First-principles data

Calculations on SiGeSe4O12 [P-1] with DFT-r2SCAN yield a ρ of 4.113 g cm⁻³, an avg. NN distance r_NN of 1.727 Å, an a-axis lattice constant of 4.993 Å, a lattice constant b of 6.838 Å, a unit-cell edge length c of 7.198 Å and an average distance from Ge to its 6 nearest neighbors of 1.887 Å.
With DFT (LDA), we obtain for ScIr2Ga [Fm-3m] (+2% biaxial strain in the (110) plane) a near-Fermi-level density of states (DOS, window half-width ≈ 0.2 eV) of 0.142 states/eV per atom, a strain-induced change in total energy of 14.20 meV atom⁻¹ and an average in-plane stress (tensile positive) of 7.341 GPa.
With DFT-PBEsol, we obtain for ordered Zn0.5Hg0.5S [P-4m2] a mean atomic volume of 22.2 Å³/atom.
Calculations on Zn2KRbSb2 [P-3m1] with PET-OMat-S (machine-learned potential) yield a mean atomic volume of 33.6 Å³/atom.
With r2SCAN+D3(BJ), we obtain for ThSe2Cl2 [C2/m] an enthalpy of formation of -1.90 eV atom⁻¹.
With r2SCAN-L, we obtain for L12 ZrRh3 [Pm-3m] a mean atomic volume of 15.5 Å³/atom. When it is measured, the volume is 14.68 Å³/atom (diffraction).
Calculations on Sn2TiTaC4 [P3m1] with DFT-HSE06 yield a mean atomic volume of 14.7 Å³/atom.
With DFT-r2SCAN, we obtain for PdTiZr [P4/nmm] (+0.8% (001) biaxial strain) a lowest zone-center optical phonon frequency (negative if imaginary) of 83.00 cm-1.
Calculations on SnTiTe4 [P2/m] with HSE06+D3(BJ) yield a near-Fermi-level density of states (DOS, window half-width ≈ 0.4 eV) of 0.347 states/eV per atom.
With PET-OMAD-S (machine-learned potential), we obtain for Mg6GeO8 [Fm-3m] (-3% (001) biaxial strain) a Tr(κ_L)/3 at 300 K of 17.43 W/m·K, an in-plane (⊥ c) lattice thermal conductivity at 300 K of 18.65 W/m·K, a lattice thermal conductivity in the c direction at 300 K of 14.97 W/m·K and a Tr(κ_L)/3 at 300 K with zero isotopic mass variance of 18.00 W/m·K.
With DFT-HSE06, we obtain for In2Ba3As3P [C2] (under 1 GPa pressure) an a-axis lattice constant of 14.24 Å, a lattice constant b of 11.03 Å, a unit-cell edge length c of 7.144 Å, a ρ of 5.313 g cm⁻³, an avg. NN distance r_NN of 2.808 Å and a shortest center-to-vertex distance in the In coordination polyhedron of 2.571 Å.
Calculations on ScLaPt2Al2 [P-3m1] (at 4 GPa) with HISS yield a near-Fermi-level density of states (DOS, window half-width ≈ 0.2 eV) of 0.432 states/eV per atom.